Calculated properties

Compound, Space group, System, Method, Remark, Result, expt.
Nb₆Mo₃O₁₈(SeO₃)₄(SeO₄)₂, "C2, No. 5", (001)-oriented surface, r2SCAN+rVV10, -, semilocal ionisation potential IP = E_vac − E_V 9.01 eV; E_vac − E_CBM (semilocal DFT) 6.14 eV, -
Li3CuO2, R32, -, r2SCAN meta-GGA, -, theoretical smallest valence-to-conduction band separation at the same k-point 3.89 eV, -
Pd₂CuAg₇, "Pm, No. 6", -, HSE06 hybrid DFT, -, theoretical bandgap 0.00 eV, -
Ba2ClF3, P-3m1, -, r2SCAN meta-GGA, -, atomic volume 20.8 A^3/atom, -
La₂TeS₂, "P3̄m1, No. 164", -, r2SCAN+rVV10, -, mass density 5.18 g/cm3; energy above the lowest-energy combination of other phases -23 meV/atom; E_coh per atom 5.77 eV atom⁻¹, -
Na4V2O7, P212121, -, HSE06 hybrid DFT, -, theoretical bandgap 5.35 eV, -
TiN/AlN/GaN heterostructure under +0% strain with seven AlN monolayers and In in monolayer 6 of the channel, -, -, LDA, planes in order from the GaN, areal carrier density 9.08 10¹²/cm²; min. buckling of a nitride atomic layer 0.55 Å; 2DEG depth z_2DEG 11.9 Å, -
Sr₃Sn₄Se₇, "C2, No. 5", -, r2SCAN+rVV10, -, theoretical bandgap 1.04 eV, -
"Si: the Si(001) surface with 1 B, 1 P and 1 H added, and 1 Si removed, structure c95707", -, -, PBEsol, -, energy change from the start -0.14 eV, -
Si₂O₃Cl₂, "C2, No. 5", -, optB86b-vdW, -, net spin moment 0.00 μ_B/atom, -
potassium hexaiodoplatinate, "P2₁/c, No. 14", -, r2SCAN+rVV10, -, atomic volume 37.1 A^3/atom, K2PtI6 (P4/mnc): volume = 37.90 Å³/atom (diffraction)
copper manganese arsenide, "Pnma, No. 62", -, r2SCAN meta-GGA, -, net spin moment 0.00 μ_B/atom, -